Simulation summary

Calculations on CaAgTeCl (space group No. 166) with rVV10 yield a formation energy of -1.39 eV per atom.
Calculations on Cs₂Ag₂HfSeS₃ (space group No. 1) with LDA (remark: doubtful: it includes the strain energy of another functional's geometry) yield a formation energy of -1.08 eV per atom.
Calculations on AlSiSe (space group R-3m) with r²SCAN+rVV10 yield a formation energy of -0.57 eV per atom.
Calculations on ZrRh₂Cu (space group No. 225) with SevenNet-l3i5 (machine-learned potential) yield a formation energy of -0.60 eV per atom.
Calculations on V8MoWAl2 (space group I4/mmm) with HSE06 yield a formation energy of -0.16 eV per atom.
With r2SCAN, we obtain for auricupride (AuCu₃) a formation energy of -0.05 eV per atom. As measured, it has a formation enthalpy of -29 kJ/mol, or -0.074 eV/atom (320 K).
With r2SCAN, we obtain for GaAlP₂ (space group No. 11) a formation energy of -0.41 eV per atom.
With HSE06, we obtain for KIrS₂ (space group No. 164) a formation energy of -0.87 eV per atom.
With r2SCAN, we obtain for Sn₄GePb₃ (space group No. 25) a formation energy of 0.12 eV per atom.
Calculations on CsRbZnSe (space group No. 216) with WC yield a formation energy of -0.55 eV per atom.
With LAK, we obtain for In₃GaSeS₃ (space group No. 6) (remark: doubtful: it includes the strain energy of another functional's geometry) a formation energy of -0.77 eV per atom.
With PBEsol, we obtain for BiGaTeO₆ (space group No. 149) a formation energy of -1.42 eV per atom.
Calculations on Al2NP (space group Pmn21) with rMS-RPBEl yield a formation energy of -0.71 eV per atom.
With r²SCAN+D3(BJ), we obtain for Zn₃ScAlS₆ (space group No. 160) a formation energy of -1.21 eV per atom.
Calculations on K₄Na₂Li₂TeSe₃ (space group No. 42) with r²SCAN+D4 (remark: doubtful: it includes the strain energy of another functional's geometry) yield a formation energy of -1.29 eV per atom.
Calculations on Ca₂Zn₃La (space group No. 123) with r2SCAN yield a formation energy of -0.26 eV per atom.
Calculations on magnesium selenate (space group No. 31) with r2SCAN yield a formation energy of -1.53 eV per atom. Experiment gives MgSeO4 (phase not stated) a formation enthalpy of -968.51 kJ/mol, or -1.673 eV/atom (298 K).
Calculations on TiHfSb (space group No. 139) with HSE06 yield a formation energy of -0.43 eV per atom.
With r²SCAN+rVV10, we obtain for WCuNi2 (space group I-4m2) a formation energy of 0.17 eV per atom.
With GAM, we obtain for Lu₃Ag₂Al (space group No. 164) (remark: doubtful: it includes the strain energy of another functional's geometry) a formation energy of -0.14 eV per atom.
Calculations on ScNbS₄ (space group No. 13) with SevenNet-l3i5 (machine-learned potential) yield a formation energy of -1.16 eV per atom.
With HSE06+D3(BJ), we obtain for PtNiSe₄ (space group No. 10) a formation energy of -0.40 eV per atom.
Calculations on TaGe (space group No. 63) with HSE06 (remark: doubtful: it includes the strain energy of another functional's geometry) yield a formation energy of -0.11 eV per atom.
Calculations on AgCu₂PTe₄ (space group No. 121) with SCAN+rVV10 (remark: doubtful: it includes the strain energy of another functional's geometry) yield a formation energy of 0.01 eV per atom.
With r²SCAN-L, we obtain for As₃P (space group No. 2) (remark: doubtful: it includes the strain energy of another functional's geometry) a formation energy of 0.03 eV per atom.
With LDA, we obtain for Mg₂HgZn₃Te₆ (space group No. 156) a formation energy of -0.40 eV per atom.
With PBEsol, we obtain for Rb2CdThSe4 (space group P2/m) a formation energy of -1.26 eV per atom.
With r2SCAN, we obtain for MoGaOCl₄ (space group No. 5) (remark: doubtful: it includes the strain energy of another functional's geometry) a formation energy of -1.24 eV per atom.
With PBEsol, we obtain for Cd₂Zn₂SeTe₃ (space group No. 156) a formation energy of -0.40 eV per atom.
Calculations on RbAgC2 (space group P4/mmm) with LDA yield a formation energy of 0.49 eV per atom.
Calculations on Na₂GaI₃ (space group No. 71) with PBEsol yield a formation energy of -1.09 eV per atom.
Calculations on TiMo₅Ge₂ (space group No. 115) with r2SCAN yield a formation energy of -0.30 eV per atom.